DFT results

hexagonal Ti-Nb-Sn compound Ti5NbSn3 in No. 193 by DFT (r2SCAN) => average volume per atom 18.3 A^3/atom
orthorhombic InB3O6 in No. 72 by DFT (r2SCAN) => average volume per atom 9.2 A^3/atom
orthorhombic Sr-Ag-Ga compound Sr3Ag9Ga2 in No. 71 by DFT (r2SCAN) => average volume per atom 22.4 A^3/atom
monoclinic Mn-Pd-Ag compound MnPd6Ag3 in No. 11 by DFT (r2SCAN) => average volume per atom 15.6 A^3/atom
tetragonal ordered Hf0.5ZrTi0.5Cu in No. 99 by DFT (r2SCAN) => average volume per atom 18.0 A^3/atom
monoclinic Ni-Pt-Ga compound Ni2Pt6Ga in No. 12 by DFT (r2SCAN) => average volume per atom 14.3 A^3/atom
Li2S5O16 in C2/c by DFT (r2SCAN) => average volume per atom 13.0 A^3/atom
Eu3Co2In15 in P4/mbm by DFT (r2SCAN) => average volume per atom 23.8 A^3/atom; vs expt.: volume = 24.03 Å³/atom (293 K, diffraction)